First-principles data

tetragonal W-Pt-Ag compound WPtAg (P4/nmm, #129)
functional: HSEsol
calculated band gap: 0.00 eV

tetragonal BaSiN2 (I-42d, #122)
functional: SOGGA11
calculated band gap: 2.45 eV
observed: BaSiN2 (Cmce): band gap 4.1 eV (powder, diffuse reflectance)

wurtzite ZnS (P63mc), +4.5% shear strain between [1-100] and [0001]
functional: DFT-HSE06
calculated band gap: 3.27 eV
observed: unstrained ZnS (2H, P63mc): band gap 3.91 eV (2 K, gap at Gamma)

tetragonal Al-Zr-Ti compound Al2ZrTi (P4mm, #99)
functional: DFT-HSE06
calculated band gap: 0.00 eV